Simulation summary

| Crystal | Symmetry | Case | Functional | Remark | Result | expt. |
|---|---|---|---|---|---|---|
| kesterite-type Cu₂GeSe₄Zn | - | uniaxial strain ε = -3% along [110] | PBEsol | - | volume 21.2 Å³/atom | unstrained Cu2GeSe4Zn (I-42m): volume = 21.73 Å³/atom (diffraction) |
| CHf₄NSn₂ | P3̄m1 | - | WC | - | volume 16.8 Å³/atom | - |
| Co₆TiW | P4/mmm | under biaxial strain of +2.25% in the (001) plane, other dimensions fixed | PET-OMat-S (machine-learned potential) | - | energy relative to the unstrained cell 16.37 meV/atom; mean in-plane stress, positive in tension 9.527 GPa | - |
| HgIMnP | P3m1 | - | r2SCAN | doubtful | density of states within about 0.2 eV of the Fermi level 0.225 states/eV per atom; spin polarisation near the Fermi level 100 % | - |
| MoSi₆W₂ | C2/m | ε_biax = +0.75% in the (001) plane | PBEsol | - | volume 13.5 Å³/atom | - |
| CoFeO₂ | P3m1 | - | PBEsol | - | volume 9.3 Å³/atom | - |
| cubic SrTiO3 | Pm-3m | +1.6% biaxial strain in the (001) plane, other dimensions held | PET-OMat-S (machine-learned potential) | - | energy relative to the unstrained cell 7.555 meV/atom; mean in-plane stress, positive in tension 5.929 GPa | - |
| Cr₃HfN₄ | Pm3̄m | - | PBEsol | not the ground state | density of states within about 0.2 eV of the Fermi level 0.471 states/eV per atom; spin polarisation near the Fermi level 45.54 %; shear modulus (Hill average) 170.4 GPa; Young's modulus (Hill average) 419.2 GPa; elastic constant C11 560.9 GPa; elastic constant C12 107.3 GPa | - |
| Zn2SiGeP4 | Pc | +2.4% biaxial strain in the (010) plane | PBEsol | - | volume 19.9 Å³/atom | - |
| CdMg₄S₃Se₂ | R3m | - | PET-MAD-S 1.6 (machine-learned potential) | - | volume 24.7 Å³/atom | - |
| MoTe₄W | P6̄m2 | - | rev-vdW-DF2 | - | lattice constant a 3.535 Å; lattice constant c 14.09 Å; density 8.607 g/cm³; mean distance to the nearest neighbour 2.734 Å | - |
| wurtzite AlP | P6₃mc | uniaxial strain ε = +2% along [11̄00] | PBE | - | energy relative to the unstrained cell 3.210 meV/atom; uniaxial stress, positive in tension 2.476 GPa | - |
| HfNbS₃Te | P3m1 | at 0.5 GPa | r2SCAN+rVV10 | - | density of states within about 0.2 eV of the Fermi level 0.541 states/eV per atom | - |
| O₉Sn₂Sr₃Zr | Cmmm | same cell size and shape as Ba₃ZrSn₂O₉ | PBE | - | theoretical band gap 1.73 eV | - |
| Ga₄SSe₂Te | P3m1 | - | PBE+D4 | doubtful: it includes the strain energy of another functional's geometry | formation energy -0.49 eV/atom | - |
| Hf₂O₇Y₂ pyrochlore | - | uniaxial strain ε = -0.5% along [110] | PBE | - | energy relative to the unstrained cell 0.285 meV/atom; uniaxial stress, positive in tension -1.200 GPa | - |
| C₃NTa₂W₂ | Fmm2 | ε_biax = -4.5% in the (001) plane | rSCAN | - | density of states within about 0.2 eV of the Fermi level 0.327 states/eV per atom | - |
| Co₄GeIn | P6̄m2 | - | BLYP | - | density of states within about 0.2 eV of the Fermi level 1.752 states/eV per atom; spin polarisation near the Fermi level -65.28 %; largest spin moment on one atom 1.301 μB | - |
| HgS₂Zn | P3m1 | under biaxial strain of -3.6% in the (0001) plane, other dimensions fixed | PET-OMat-S+D3(BJ) (machine-learned potential) | without LO-TO splitting | highest zone-center phonon frequency 363 cm-1 | - |
| AlB₂Ga₂N₅ | Imm2 | ε_biax = -2.4% in the (001) plane | rVV10 | - | lowest optical phonon at the zone centre (negative if imaginary) 144.4 cm⁻¹ | - |
| Cr4C3N | Pm-3m | - | PBEsol | not the ground state | volume 8.3 Å³/atom | - |
| Mg₂SSe | P3m1 | - | MACE-MPA-0 (machine-learned potential) | - | volume 25.2 Å³/atom | - |
| Co₂Cu | P3̄m1 | - | PBEsol | - | mean Fermi velocity 3.670 10⁵ m/s; largest spin moment on one atom 1.572 μB; Drude plasma energy (mean over directions) 6.317 eV; Drude plasma energy (in the basal plane) 6.547 eV; Drude plasma energy (along c) 5.829 eV; resistivity times mean free path, ρλ (mean over directions) 7.150 10⁻¹⁶ Ω m² | - |
| Al₂GaSb₃ | P3m1 | - | PBEsol | - | theoretical smallest direct gap 0.481 eV | - |
| HfMoN₂ | P6̄m2 | - | PBE | - | density of states within about 0.2 eV of the Fermi level 0.433 states/eV per atom | - |
| ZrTi2PdSi4 | Pm | +3% uniaxial strain along [010] | PBEsol | - | volume 15.5 Å³/atom | - |
| cubic O₃PbV | - | FM spin arrangement | WC | - | net magnetic moment 0.09 μB/atom | - |
| CoSnSb2 | R3m | - | PET-OMat-S (machine-learned potential) | - | bulk modulus 48 GPa | - |
| hexagonal GeO₂ | - | - | PBEsol | - | lowest optical phonon at the zone centre (negative if imaginary) 120.3 cm⁻¹; mean electronic relative permittivity 3.176 | GeO2 (P42/mnm): electronic permittivity = 4.4 (along c) |
| Y5Ni2Bi | I4/mcm | +1.2% biaxial strain in the (001) plane | PBEsol | - | volume 24.3 Å³/atom | - |
| MgO₄S | Cmcm | ε_biax = -1% in the (001) plane | PBEsol | - | theoretical smallest direct gap 5.755 eV | - |
| Bi₂MnNb | P3̄m1 | - | PBEsol | - | density of states within about 0.2 eV of the Fermi level 0.551 states/eV per atom; mean Fermi velocity 2.759 10⁵ m/s; spin polarisation near the Fermi level -15.65 %; largest spin moment on one atom 3.447 μB | - |